formula; symmetry; theory; result; observed
HfZr2Ti6CN2; Cm; HSE06; "near-Fermi-level density of states (DOS, window half-width ≈ 0.4 eV) 0.452 states/eV per atom; excess enthalpy over a mechanical mixture of C2/m Zr3Ti6CN2 and C2/m Hf3Ti6CN2 -0.899 meV atom⁻¹"; -
Al3Zn5P4; Cm; optB86b-vdW; near-Fermi-level density of states (DOS, window half-width ≈ 0.4 eV) 0.338 states/eV per atom; -
NiO; P42/mmc; r²SCAN; "near-Fermi-level density of states (DOS, window half-width ≈ 0.4 eV) 0.378 states/eV per atom; shear modulus (VRH average) 60.26 GPa; modulus of elasticity (Hill average) 165.3 GPa; C11 326.4 GPa; C12 95.06 GPa; C13 169.7 GPa"; NiO (Fm-3m): shear modulus = 84 GPa (298 K, fully dense), Young's modulus = 231.9 GPa (single crystal, 298 K)
Ru4S3OCl4; P3m1; PBEsol; "near-Fermi-level density of states (DOS, window half-width ≈ 0.4 eV) 0.864 states/eV per atom; highest spin moment of any atom 0.000 μB"; -